Simulation summary

Crystal  Symmetry  System  experimental value  Theory  Result
Al2Te2ClI  P1  -  -  rVV10  unit-cell edge length a 4.123 Å; length of lattice vector b 6.324 Å; unit-cell parameter c 8.203 Å; mass density 3.785 g/cm3; avg. NN distance r$_{NN}$ 2.449 Å; ⟨d$_{NN}$⟩ for Cl 2.134 Å
SnSi7  Cm  -1.6% biaxial strain in the (001) plane  -  HSE06  unit-cell edge length a 12.86 Å; length of lattice vector b 3.875 Å; unit-cell parameter c 6.893 Å; mass density 3.089 g/cm3; avg. NN distance r$_{NN}$ 2.355 Å; minimum distance from Sn to its nearest neighbors 2.508 Å
Pb$_4$CdSe$_2$Te$_3$  R3m, rhombohedral  -  -  HSE06  unit-cell edge length a 4.447 Å; unit-cell parameter c 54.33 Å; mass density 7.933 g/cm3; avg. NN distance r$_{NN}$ 3.097 Å
ZrPt$_2$S$_2$Se$_4$  P3m1, trigonal  -  -  r2SCAN+D3(BJ)  unit-cell edge length a 3.688 Å; unit-cell parameter c 16.51 Å; mass density 7.357 g/cm3; avg. NN distance r$_{NN}$ 2.518 Å; minimum distance from S to its nearest neighbors 2.429 Å; d$_{max}$ from S to its first coordination shell 2.560 Å
Cd4S3Te  Cm  -  -  r²SCAN  unit-cell edge length a 15.78 Å; length of lattice vector b 4.288 Å; unit-cell parameter c 7.387 Å; mass density 5.058 g/cm3; avg. NN distance r$_{NN}$ 2.585 Å; β (conventional cell) 117.8 °
La$_4$AsPBr$_4$  C2/m, monoclinic  -  -  r2SCAN+D3(BJ)  unit-cell edge length a 21.43 Å; length of lattice vector b 4.287 Å; unit-cell parameter c 7.419 Å; mass density 5.095 g/cm3; avg. NN distance r$_{NN}$ 3.013 Å; β (conventional cell) 110.2 °
Y$_6$NbO$_{12}$  R-3, rhombohedral  -  -  r²SCAN  unit-cell edge length a 9.785 Å; unit-cell parameter c 9.305 Å; mass density 5.283 g/cm3; avg. NN distance r$_{NN}$ 2.129 Å
RbNbSe3  Cmc21  +2% biaxial strain in the (001) plane  -  r²SCAN  unit-cell edge length a 7.629 Å; length of lattice vector b 13.07 Å; unit-cell parameter c 6.172 Å; mass density 4.481 g/cm3; avg. NN distance r$_{NN}$ 2.697 Å; minimum distance from Se to its nearest neighbors 2.413 Å
chalcopyrite AgGaTe$_2$  -  -  a = 6.29, c = 11.95 Å (chalcopyrite, 298 K), density 6.05 g/cm³ (chalcopyrite, X-ray)  HSE06  unit-cell edge length a 6.381 Å; unit-cell parameter c 12.14 Å; mass density 5.817 g/cm3; avg. NN distance r$_{NN}$ 2.681 Å; mean bond length at the Ag site for 4-fold coordination 2.800 Å
YScO$_4$  Cm, monoclinic  -  -  HSE06  unit-cell edge length a 6.681 Å; length of lattice vector b 3.543 Å; unit-cell parameter c 5.943 Å; mass density 4.697 g/cm3; avg. NN distance r$_{NN}$ 1.909 Å; β (conventional cell) 95.92 °
TaMo5  P2/m  +1% uniaxial strain along [100]  -  r²SCAN  unit-cell edge length a 4.527 Å; length of lattice vector b 4.469 Å; unit-cell parameter c 5.265 Å; mass density 11.41 g/cm3; avg. NN distance r$_{NN}$ 2.729 Å; minimum distance from Ta to its nearest neighbors 2.748 Å
MgCd$_2$ZnO$_4$  R3m, rhombohedral  -  -  HSE06  unit-cell edge length a 3.384 Å; unit-cell parameter c 33.92 Å; mass density 5.605 g/cm3; avg. NN distance r$_{NN}$ 2.041 Å; minimum distance from O to its nearest neighbors 1.946 Å; d$_{max}$ from O to its first coordination shell 2.195 Å
NaIrTe$_2$  P6$_3$/mmc, hexagonal  biaxially strained by +0.75% in the (0001) plane  -  HSE06  unit-cell edge length a 4.054 Å; unit-cell parameter c 14.72 Å; mass density 7.457 g/cm3; avg. NN distance r$_{NN}$ 2.844 Å; minimum distance from Na to its nearest neighbors 3.334 Å; d$_{max}$ from Na to its first coordination shell 3.334 Å
BaSr$_2$Tl$_3$S$_3$Cl$_3$  Cm, monoclinic  biaxially strained by -2% in the (001) plane  -  r²SCAN  unit-cell edge length a 7.395 Å; length of lattice vector b 12.81 Å; unit-cell parameter c 8.395 Å; mass density 4.931 g/cm3; avg. NN distance r$_{NN}$ 2.968 Å; minimum distance from Sr to its nearest neighbors 2.928 Å
Mg2Hg2S3Se  R3m  -  -  HSE06  unit-cell edge length a 4.150 Å; unit-cell parameter c 40.44 Å; mass density 5.162 g/cm3; avg. NN distance r$_{NN}$ 2.509 Å; minimum distance from Mg to its nearest neighbors 2.456 Å; d$_{max}$ from Mg to its first coordination shell 2.587 Å
WRu3  P63/mmc  -  -  r²SCAN  unit-cell edge length a 5.469 Å; unit-cell parameter c 4.338 Å; mass density 14.39 g/cm3; avg. NN distance r$_{NN}$ 2.683 Å; minimum distance from W to any other atom 2.683 Å
wurtzite CdS  P63mc  +1.5% biaxial strain in the (0001) plane  unstrained CdS (hexagonal, P63mc): density 4819 kg/m³, or 4.819 g/cm³ (single crystal, 298 K); unstrained CdS (wurtzite, P63mc): a = 4.14, c = 6.75 Å  r²SCAN  unit-cell edge length a 4.230 Å; unit-cell parameter c 6.675 Å; mass density 4.639 g/cm3; avg. NN distance r$_{NN}$ 2.562 Å; minimum distance from Cd to its nearest neighbors 2.562 Å; d$_{max}$ from Cd to its first coordination shell 2.562 Å
OsGa$_3$  P4$_2$/mnm, tetragonal  external pressure of 9 GPa  -  r²SCAN  unit-cell edge length a 6.384 Å; unit-cell parameter c 6.603 Å; mass density 9.858 g/cm3; avg. NN distance r$_{NN}$ 2.410 Å; minimum distance from Os to its nearest neighbors 2.399 Å; d$_{max}$ from Os to its first coordination shell 2.888 Å
ilmenite-type MgGeO$_3$  R-3, rhombohedral  -  a = 4.937, c = 13.741 Å (298 K, X-ray powder diffraction), density 4.97 g/cm³ (ilmenite)  GGA-PBEsol  unit-cell edge length a 4.962 Å; unit-cell parameter c 13.76 Å; mass density 4.923 g/cm3; avg. NN distance r$_{NN}$ 1.902 Å
Ag  Fm-3m  +1.5% biaxial strain in the (111) plane  unstrained Ag (Fm-3m): a = 4.08 Å, density 10.5 g/cm³ (pure)  r²SCAN  unit-cell edge length a 4.128 Å; mass density 10.19 g/cm3; avg. NN distance r$_{NN}$ 2.892 Å; minimum distance from Ag to its nearest neighbors 2.892 Å; d$_{max}$ from Ag to its first coordination shell 2.946 Å; out-of-plane strain ε$_⊥$ for the (111) orientation -1.291 %
Rb2InSbI6  R3  at 1 GPa  -  r²SCAN  unit-cell edge length a 8.698 Å; unit-cell parameter c 20.13 Å; mass density 4.416 g/cm3; avg. NN distance r$_{NN}$ 3.160 Å; average Sb-site bond length (6 nearest neighbors) 3.012 Å
IBrCl$_2$  P-1, triclinic  external pressure of 8 GPa  -  HSE06+D3  unit-cell edge length a 5.013 Å; length of lattice vector b 5.250 Å; unit-cell parameter c 7.980 Å; mass density 4.783 g/cm3; avg. NN distance r$_{NN}$ 2.430 Å; minimum distance from Br to its nearest neighbors 2.442 Å
Mo$_3$SSe$_4$Te  Cm, monoclinic  biaxially strained by -1.2% in the (100) plane  -  r2SCAN+D3(BJ)  unit-cell edge length a 13.33 Å; length of lattice vector b 3.280 Å; unit-cell parameter c 10.01 Å; mass density 6.812 g/cm3; avg. NN distance r$_{NN}$ 2.500 Å; minimum distance from Se to its nearest neighbors 2.515 Å
CaMgCu  I4mm, tetragonal  -  -  r²SCAN  unit-cell edge length a 3.414 Å; unit-cell parameter c 11.45 Å; mass density 3.183 g/cm3; avg. NN distance r$_{NN}$ 2.847 Å